Computed values

rhombohedral TiHf2N3 (space group No. 155) by DFT (PBEsol) → cell volume per atom 11.0 Å³ per atom
tetragonal ZrHfSrBaO6 (space group No. 82) by MACE-MPA-0+D3(BJ) (machine-learned potential) → cell volume per atom 14.4 Å³ per atom
Sr2Pt2Cd (space group Immm) by MACE-MPA-0 (machine-learned potential) → cell volume per atom 25.5 Å³ per atom [measured: volume = 24.86 Å³/atom (293 K, diffraction)]
cubic Mg4SO3 (space group No. 221) by DFT (PBEsol) → cell volume per atom 11.7 Å³ per atom